[r²SCAN+rVV10] C10H16Br2N2O2S (space group P-1): volume per atom = 9.8 Å³/atom
[r²SCAN+rVV10] triclinic C14H14Fe2O8Se (space group P-1): volume per atom = 10.6 Å³/atom
[r2SCAN] orthorhombic NbTaAs2 (space group Imm2): volume per atom = 17.5 Å³/atom
[r2SCAN] monoclinic Pd8FeV2 (space group C2/m): volume per atom = 14.5 Å³/atom
[r²SCAN+rVV10] monoclinic Tl2K3Br5 (space group C2/m): volume per atom = 35.6 Å³/atom
[r2SCAN] orthorhombic Pt6NiFe2 (space group Fmmm): volume per atom = 14.2 Å³/atom
[r2SCAN] cubic InCuPtTi (space group F-43m): volume per atom = 15.8 Å³/atom
[r2SCAN] cubic Ti4CuSe8 (space group F-43m): volume per atom = 21.8 Å³/atom
[r2SCAN] BaCaMgZn (space group F-43m): volume per atom = 32.7 Å³/atom
[r2SCAN] monoclinic Al5Na17O16 (space group Cm): volume per atom = 13.2 Å³/atom
[r2SCAN] trigonal MoNbCsO6 (space group P3): volume per atom = 17.9 Å³/atom
[r²SCAN+rVV10] monoclinic C10H22MgO2 (space group C2/c): volume per atom = 8.1 Å³/atom
[r2SCAN] tetragonal RbTlH2F4 (space group I422): volume per atom = 15.3 Å³/atom
[r2SCAN] monoclinic Ga2AuCu2 (space group C2/m): volume per atom = 15.1 Å³/atom
[r2SCAN] CaSiAs2 (space group C2/c): volume per atom = 23.8 Å³/atom
[r2SCAN] tetragonal AuRu2Hf3 (space group P4/mmm): volume per atom = 17.8 Å³/atom
[r2SCAN] tetragonal AgCu4La2Ge3 (space group P-4m2): volume per atom = 18.4 Å³/atom
[r²SCAN+U] tetragonal ZnMgCuF6 (space group P42nm): volume per atom = 11.2 Å³/atom
[r2SCAN] cubic Zn2IrMg (space group Fm-3m): volume per atom = 14.4 Å³/atom
[r2SCAN] tetragonal GaAgCa6 (space group I4/mmm): volume per atom = 33.5 Å³/atom
[r²SCAN+rVV10] monoclinic PuPbTl2Cl8 (space group P2/m): volume per atom = 31.0 Å³/atom
[r²SCAN+rVV10] monoclinic Bi5Sc6Te (space group C2/m): volume per atom = 26.5 Å³/atom
[r2SCAN] C54 TiSi2: volume per atom = 14.0 Å³/atom; vs lab value: volume = 14.14 Å³/atom (diffraction)
[r2SCAN] hexagonal TcBaH9 (space group P63/mmc): volume per atom = 10.3 Å³/atom
[r2SCAN] tetragonal Ir4MnLa2Si3 (space group P-4m2): volume per atom = 17.8 Å³/atom
[r²SCAN+rVV10] monoclinic SnSr4At4 (space group C2/m): volume per atom = 44.1 Å³/atom
[r2SCAN] Zn3Al13 (space group Amm2): volume per atom = 15.7 Å³/atom
[r2SCAN] TmNi4P2 (space group P42/mnm): volume per atom = 12.5 Å³/atom
[r²SCAN+U] rhombohedral CaVC2O6 (space group R-3): volume per atom = 11.0 Å³/atom
[r2SCAN] orthorhombic RuBa2O3 (space group Immm): volume per atom = 17.6 Å³/atom
[r²SCAN+U] triclinic CrSnB2O6 (space group P-1): volume per atom = 10.1 Å³/atom
[r²SCAN+rVV10] C8H16N2O6Zn (space group P21/c): volume per atom = 7.8 Å³/atom